Formula	Symmetry	Case	measured	Theory	Remark	Bulk modulus [GPa]
Ge	-	-	bulk modulus = 75 GPa (4-coordinated)	GGA-PBE	-	60
CuFe	P-6m2	-	-	SevenNet-0 (machine-learned potential)	-	125
Fe2CoNi	P4/mmm	-	-	PET-OMat-S (machine-learned potential)	doubtful: it relaxed to a cell whose proportions differ from the given one's by over 8%	168
cubic EuTe	Fm$\bar{3}$m	-	bulk modulus = 40 GPa	GGA-PBEsol	-	40
cubic Cd$_{3}$Nb	Pm$\bar{3}$m	-	-	GGA-PBEsol	-	115
ZnTe	-	-	bulk modulus = 51 GPa	PET-MAD-S 1.6 (machine-learned potential)	-	47
trigonal AlTlPAs	P3m1	on the lattice of InAlPAs	-	GGA-PBEsol	-	72
monoclinic ordered PdGe$_{0.4}$Si$_{0.6}$	C2/m	-	-	MACE-MPA-0 (machine-learned potential)	-	78
monoclinic Al$_{2}$Sc$_{5}$N$_{7}$	C2/m	-	-	SevenNet-l3i5 (machine-learned potential)	-	203
AlScHf2O7	C2	-	-	MACE-MPA-0+D3(BJ) (machine-learned potential)	-	149
tetragonal In$_{2}$LaSiGe	I4mm	-	-	SevenNet-0 (machine-learned potential)	-	55
monoclinic Ga$_{2}$In$_{2}$P$_{3}$Sb	Cm	-	-	SevenNet-l3i5 (machine-learned potential)	-	56
trigonal ordered Zr$_{0.5}$Ti$_{0.5}$Se$_{2}$	P$\bar{3}$m1	-	-	LDA	-	46
trigonal Al$_{2}$GaAsSb$_{2}$	P3m1	-	-	PET-OMAD-S (machine-learned potential)	-	54
rhombohedral Al$_{3}$LuO$_{6}$	R3	-	-	PBEsol+D3(BJ)	-	202
monoclinic InGaB$_{2}$N$_{4}$	P2/m	-	-	MACE-MPA-0 (machine-learned potential)	-	131
cubic Fe$_{2}$Ta	Fd$\bar{3}$m	-	-	GGA-PBEsol	-	200
rhombohedral Ag$_{4}$NaSb$_{2}$	R$\bar{3}$m	-	-	PET-OMat-S (machine-learned potential)	-	35
cubic Cd$_{3}$Pd	Pm$\bar{3}$m	-	-	GGA-PBE	-	83
rhombohedral Pt$_{9}$LaMg$_{2}$	R$\bar{3}$m	-	-	PET-OMat-S (machine-learned potential)	-	161
CdCl2-type NiCl$_{2}$	R$\bar{3}$m	-	bulk modulus = 25.3 GPa	LDA	-	40
double perovskite Cs2AgInF6	Fm-3m	-	-	MACE-MPA-0 (machine-learned potential)	-	35
trigonal ordered ZnS$_{0.625}$Se$_{0.375}$	P3m1	-	-	PET-MAD-S 1.6 (machine-learned potential)	-	69
trigonal Al$_{3}$In$_{3}$PSb$_{5}$	P3m1	-	-	PET-MAD-S 1.6 (machine-learned potential)	-	50